Computed values

When a P-for-Se substitution (site 1 of 3) in SnPtSSe3 in P3m1, No. 156 (substitution level 1/12) is calculated with PET-MAD-S 1.6 (machine-learned potential) (remark: doubtful: it includes the strain energy of another functional's geometry), the substitution energy is 0.9 eV.

We ran HSE06@PBE on a freestanding sheet of ordered MoS1.5Se0.5 in Pm, No. 6 (N = 2 layers) and found that its calculated band gap Eg is 1.6 eV. Experimentally, MoS1.5Se0.5 (alloy, P63/mmc) has an optical gap of 1.79 eV (1 layer, photoluminescence).